DFT results

Crystal & Symmetry & System & Functional & Result & observed \\
\hline
tetragonal HfSiO$_{4}$ (hafnium orthosilicate) & No. 141 & - & PBE & volume 11 A^3/atom & volume = 10.73 Å³/atom (diffraction) \\
trigonal SnSi$_{5}$Ge$_{6}$ & No. 156 & V$_\text{Ge}^{×}$ center (site 1 of 6), 36-site supercell & PBEsol & avg. 1NN radial relaxation around the defect (+ outward, − inward) -0.618 Å; max. displacement of host atoms 2.088 Å & - \\